Computed values

Pt4Te3Se5 (Pm) / PET-OMAD-S (machine-learned potential) / volume per atom 21.6 A^3/atom
NbPdSi (#189) / r2SCAN+rVV10 / volume per atom 15.0 A^3/atom
NbTe$_{2}$Se (#6) / rev-vdW-DF2 / volume per atom 25.6 A^3/atom
Ta2Co (I4/mcm) / EAM (force field) / volume per atom 15.7 A^3/atom [observed: volume 15.49 Å³/atom (diffraction)]
Ti$_{2}$VPtN (#65) / DFT-r2SCAN / volume per atom 13.1 A^3/atom
KAuC$_{2}$ (#131) / DFT-r2SCAN / volume per atom 24.6 A^3/atom
TaWMo4Al2 (R-3m) / DFT-PBEsol / volume per atom 15.4 A^3/atom
Mg$_{4}$CdBeS$_{3}$Te$_{3}$ (#8) / DFT-PBEsol / volume per atom 25.7 A^3/atom
Bi$_{3}$Se$_{4}$ (#166) / rev-vdW-DF2 / volume per atom 29.1 A^3/atom [observed: volume 29.67 Å³/atom (diffraction)]
MgPd$_{2}$Zn (#71) / DFT-r2SCAN / volume per atom 14.7 A^3/atom
Ag$_{3}$VSe$_{4}$ (#215) / DFT-PBEsol (remark: doubtful: two programs disagree under PBEsol) / volume per atom 27.5 A^3/atom
FeB-type TiB / DFT-PBEsol / volume per atom 10.4 A^3/atom [observed: volume 10.67 Å³/atom (diffraction)]
Al$_{3}$AsP$_{2}$ (#9) / MACE-MPA-0 (machine-learned potential) / volume per atom 21.5 A^3/atom
TiCuSn4 (P4/mcc) / MACE-MPA-0 (machine-learned potential) / volume per atom 21.4 A^3/atom
CsCu$_{3}$SSe (#8) / DFT-PBEsol / volume per atom 27.5 A^3/atom
CsRb2Ag3Bi2 (R-3m) / DFT-PBEsol / volume per atom 34.4 A^3/atom